| Crystal | Space group | Theory | Result | measured |
|---|---|---|---|---|
| ordered Mg0.75Zn0.25O | Pm-3m | DFT-HSE06 | computed E_g (direct) 5.29 eV; volumetric mass density 4.46 g/cm^3; energy relative to competing phases 30 meV/atom | - |
| ordered Ge0.5Si0.5O2 | Cmmm | DFT-HSE06 | computed E_g (direct) 5.29 eV | - |
| calcium tin selenide (CaSn4Se5) | I4/m | DFT-HSE06 | computed E_g (direct) 0.58 eV | - |
| sodium hafnium fluoride (Na2HfF6) | P-3m1 | r²SCAN0 | computed E_g (direct) 9.95 eV; volumetric mass density 4.36 g/cm^3; energy relative to competing phases 125 meV/atom | - |
| lead copper selenide (Pb4Cu2Se5) | P-3m1 | DFT-r2SCAN | computed E_g (direct) 0.14 eV | - |
| potassium selenide (K2Se5) | C2/m | DFT-HSE06 | computed E_g (direct) 1.77 eV; computed band gap including spin-orbit coupling 1.34 eV | - |
| Sr3MgSi2O8 | C2/c | DFT-HSE06 | computed E_g (direct) 6.58 eV | Sr3MgSi2O8 (monoclinic P21/a, P21/c): band gap = 5.96 eV (powder, diffuse reflectance spectroscopy) |
| Li6C3Br2 | P2_1/c | DFT-HSE06 | computed E_g (direct) 3.19 eV; volumetric mass density 2.55 g/cm^3; energy relative to competing phases 81 meV/atom | - |
| TiGeO4 | Pmn21 | DFT-HSE06 | computed E_g (direct) 3.31 eV; computed band gap including spin-orbit coupling 3.31 eV | - |
| Bi2GeO5 | Cmc2_1 | DFT-HSE06 | computed E_g (direct) 3.86 eV | Bi2GeO5 (orthorhombic, Cmc21): optical gap = 3.35 eV (powder, nanostructure, from absorption edge near 370 nm, nanosheet microflowers, UV-vis diffuse reflectance) |
| ordered Mg0.5Zn0.5O | R-3m | DFT-HSE06 | computed E_g (direct) 4.84 eV | Mg0.5Zn0.5O (alloy, P63mc): band gap = 4.5 eV (film) |
| cadmium antimonide (CdSb2) | I4_122 | DFT-HSE06 | computed E_g (direct) 0.75 eV | - |
| CoAsS | Pbca | DFT-HSE06 | computed E_g (direct) 1.89 eV | - |
| calcium hafnium nitride (Ca4HfN4) | P-1 | DFT-HSE06 | computed E_g (direct) 2.28 eV | - |
| cubic Lu2Ge2O7 | - | DFT-HSE06 | computed E_g (direct) 5.50 eV; computed band gap including spin-orbit coupling 5.29 eV; volumetric mass density 8.53 g/cm^3; energy relative to competing phases 6 meV/atom | - |
| MgSb2Se2S2 | C2/m | DFT-HSE06 | computed E_g (direct) 2.11 eV; computed band gap including spin-orbit coupling 1.90 eV | - |
| Ga2AlN3 | Cmc21 | DFT-HSE06 | computed E_g (direct) 4.02 eV | Ga2AlN3 (alloy, P63mc): band gap = 4.09 eV (film, photoluminescence peak) |
| CuSbTeSe | P2_1/m | DFT-HSE06 | computed E_g (direct) 1.10 eV; computed band gap including spin-orbit coupling 0.77 eV; volumetric mass density 6.06 g/cm^3; energy relative to competing phases 8 meV/atom | - |
| AlB3N4 | P-43m | DFT-HSE06 | computed E_g (direct) 4.95 eV; volumetric mass density 3.47 g/cm^3; energy relative to competing phases 351 meV/atom | - |
| K2Hf3O6(O2) | P2_1/m | r²SCAN0 | computed E_g (direct) 5.21 eV; volumetric mass density 5.56 g/cm^3 | - |
| potassium nickel oxide (KNiO2) | P-1 | r²SCAN+U | computed E_g (direct) 1.55 eV | - |
| Na3Li3ZnO4 | P63mc | DFT-HSE06 | computed E_g (direct) 4.35 eV | - |
| KNaGa2Sb8 | Pmn21 | DFT-HSE06 | computed E_g (direct) 0.73 eV | - |
| CdGaSbS | Pmn2_1 | DFT-HSE06 | computed E_g (direct) 1.00 eV | - |
| HgAlSbTe | Pmm2 | r²SCANh | computed E_g (direct) 0.49 eV; volumetric mass density 6.15 g/cm^3; energy relative to competing phases 60 meV/atom | - |
| barium rhenium oxide (BaRe2O8) | Fddd | DFT-HSE06 | computed E_g (direct) 5.56 eV | - |
| B3O2F5 | P2_1 | DFT-HSE06 | computed E_g (direct) 10.89 eV | - |
| (SF3)(BF4) | Pnma | HSE06+D3 | computed E_g (direct) 7.63 eV; volumetric mass density 2.38 g/cm^3; energy relative to competing phases -19 meV/atom | - |
| calcium tantalum nitride (Ca2TaN3) | Cmc2_1 | DFT-HSE06 | computed E_g (direct) 4.16 eV | - |
| GaS | Pnnm | DFT-r2SCAN | computed E_g (direct) 2.44 eV | GaS (P63/mmc): smallest direct gap = 2.83 eV (single crystal, 298 K, peak position, possibly excitonic, reflection peak) |
| CuIn2AsS2 | I-4m2 | DFT-HSE06 | computed E_g (direct) 0.64 eV | - |
| gallium titanium oxide (Ga2TiO5) | Pnma | DFT-HSE06 | computed E_g (direct) 4.34 eV; computed band gap including spin-orbit coupling 4.34 eV | - |